Compound & Space group & Functional & Result & observed \\
\hline
orthorhombic lanthanum scandate & Pnma, orthorhombic & r²SCAN with independent particles and HSE06's gap & Abbe number 42.2; spread of the onset of absorption between polarisations 0.21 eV; electronic permittivity by independent particles 4.17; limiting solar efficiency of a film 500 nm thick 0.0 %; absorption coefficient at 589 nm 0.00 per μm & - \\
Zn4B6O13 & I-43m, cubic & r2SCAN meta-GGA & electronic permittivity by r2SCAN 3.11 & - \\
ErFeSi & P4/nmm, tetragonal & r2SCAN meta-GGA & shear modulus 62 GPa; Young's modulus 154 GPa & - \\
Na3InS3 & C2/c & r2SCAN meta-GGA & volume 25.1 Å³ per atom & volume = 25.03 Å³/atom (diffraction) \\
Na2ZrS3 & C2/m, monoclinic & HSE06 hybrid DFT & theoretical least direct gap 2.83 eV & - \\
TaNiPt2 & Pmmn, orthorhombic & r2SCAN meta-GGA & formation energy -0.70 eV per atom & - \\
phosphorus tetroxide & C2/c, monoclinic & HSE06+D3 & theoretical band gap 5.71 eV & - \\
Hf5Sn3B & P63/mcm, hexagonal & r2SCAN meta-GGA & resistivity at 300 K 63.7 μΩ cm & - \\